Simulation summary

With DFT-PBEsol, we obtain for a Sn-on-Ti substitution (Sn_Ti) in TiPd2 [I4/mmm] (1-in-9 replacement) a density of states within about 0.4 eV of the Fermi level of 0.627 states/eV per atom.
With optB86b-vdW, we obtain for ZrSnPt3Se10 [P3m1] a density of states within about 0.4 eV of the Fermi level of 0.193 states/eV per atom.
Calculations on a sheet of AsO2 with DFT-PBEsol yield a calculated widest gap near the Fermi level of 3.437 eV and a calculated gap between filled and empty levels of 3.437 eV.
Calculations on Sc2TiB6 [P6/mmm] with r2SCAN+D3(BJ)-ATM yield a density of states within about 0.2 eV of the Fermi level of 0.255 states/eV per atom.
With hybrid DFT (HSE06), we obtain for a neutral vacancy on the Si sublattice (V_Si) (6-fold site) in LaRhSi2 [P2_1/m] (supercell size: 32 atoms) a density of states within about 0.4 eV of the Fermi level of 0.330 states/eV per atom.
With rMS-RPBEl, we obtain for a neutral vacancy on the Ba sublattice (V_Ba) (site 1 of 2) in NaBa3Ta2O9 [P-3m1] (supercell size: 30 atoms) (remark: doubtful: a reported test of magnetic order or of stability may not show what is said of it) a density of states within about 0.4 eV of the Fermi level of 0.573 states/eV per atom.
With PET-OMAD-S (machine-learned potential), we obtain for a (11-20)-oriented BaZrP2 surface [R-3m] (t_film = 5.9 Å) a surface energy of 0.96 J/m2.
With hybrid DFT (HSE06), we obtain for P substituting for N in H4MnAs3NS6 [R3] (1 in 4) a calculated widest gap near the Fermi level of 2.844 eV, a calculated gap between filled and empty levels of 2.844 eV, a net spin moment of the cell of 20 μB and a largest spin moment on one atom of 4.534 μB. When undoped H4MnAs3NS6 (R3) is measured, the band gap is 2.08 eV (optical absorption edge).
With DFT (r2SCAN), we obtain for Sc2VAlO6 [R3] a largest spin moment on one atom of 1.592 μB.
With DFT (LDA), we obtain for Ni substituting for Zn in Ti2RuZn [P4/mmm] (1 in 8) (remark: doubtful: it includes the strain energy of another functional's geometry) a substitution energy of -0.02 eV.
Calculations on AgIn5 [P4/mmm] with vdW-DF2 yield a density of states within about 0.4 eV of the Fermi level of 0.449 states/eV per atom.
Calculations on Cd2HgS2Se [Cmc21] with hybrid DFT (HSE06) yield a calculated band gap of 1.45 eV.
With DFT-PBEsol, we obtain for a Mg-on-Sc substitution (Mg_Sc) in scandium oxyfluoride [Fddd] (1-in-8 replacement) a net spin moment of the cell of 1 μB and a largest spin moment on one atom of 0.182 μB.
Calculations on a Mo-on-Ru substitution (Mo_Ru) in ruthenium monoboride [P-6m2] (1-in-18 replacement) with SG4 (remark: doubtful: it includes the strain energy of another functional's geometry) yield a substitution energy of 0.72 eV.
Calculations on Co3NiCu2 [P-6m2] with DFT (r2SCAN) yield a net moment of 0.96 μB/atom.
Calculations on KAgRuF6 [P312] with hybrid DFT (HSE06) (remark: doubtful) yield a calculated widest gap near the Fermi level of 2.364 eV.
Calculations on a neutral vacancy on the H sublattice (V_H) in CeRuSiH [P4/nmm] (32-atom simulation cell, with respect to the elemental phases) with DFT-PBEsol yield a defect formation energy of 0.86 eV.
With DFT-PBEsol, we obtain for a neutral vacancy on the O sublattice (V_O) in Ba3Bi4O12 [Im-3] (supercell size: 38 atoms) a mean outward shift of the defect site's first shell of neighbours of 0.051 Å and a largest shift of a host atom of 0.500 Å.
Calculations on Ta4InSe4S4 [F-43m] with hybrid DFT (HSE06) yield a calculated band gap of 0.00 eV.
With DFT-PBEsol, we obtain for a (101)-oriented CrCo5Al4 surface [P4/mmm] (t_film = 11.1 Å) a net moment of 0.40 μB/atom.
With r2SCAN-L, we obtain for V2AlC MAX phase [P63/mmc] a density of states within about 0.4 eV of the Fermi level of 0.558 states/eV per atom.
Calculations on CdHg4As2I4 [P2_1] with DFT-PBEsol yield a lattice constant a of 7.972 Å, a lattice constant b of 12.92 Å and a lattice constant c of 8.084 Å.
Calculations on an Y-on-Zr substitution (Y_Zr) (site 1 of 2) in ZrPdAs [P6_3/mmc] (1-in-16 replacement) with DFT (r2SCAN) yield a calculated gap between filled and empty levels of 0.000 eV.
With HSE12s, we obtain for the (010) surface of Zr2CoS4 [Cm] (8.9 Å film) a calculated band gap of 0.00 eV.
With DFT (LDA), we obtain for Fe6GaGe [P4/mmm] a net moment of 1.38 μB/atom.
Calculations on a (110)-oriented Hf2TaRu surface [P4/mmm] (t_film = 4.5 Å) with DFT (r2SCAN) yield a mean distance to the nearest neighbour of 2.669 Å, a distance between the film's outermost nuclei of 2.345 Å and a shortest distance between two atoms of 2.641 Å.
With DFT-PBEsol, we obtain for a neutral P-on-Cu antisite (next to 10 Cu and 2 P) in Cu7P [Fm-3m] (32-atom cell, Cu-rich) a defect formation energy of 0.51 eV.
Calculations on Sc3Ga2N5 [Immm] with MACE-MPA-0 (machine-learned potential) yield a volume of 10.9 Å³/atom.
With DFT-PBEsol, we obtain for a neutral native Hg interstitial (Hg_i) in MgHg3Zn2Te6 [P3m1] (36-atom simulation cell, with respect to the elemental phases) a defect formation energy of 1.27 eV.
With rVV10, we obtain for Nb3VSe8 [Imm2] an energy of formation of -0.75 eV/atom.
Calculations on a (001)-oriented LuBiO4 surface [P2/c] (t_film = 10.8 Å) with hybrid DFT (HSE06) yield a calculated band gap of 2.34 eV.
Calculations on CuNi3Sn2Sb [Cm] with vdW-DF2 yield a density of states within about 0.4 eV of the Fermi level of 0.456 states/eV per atom.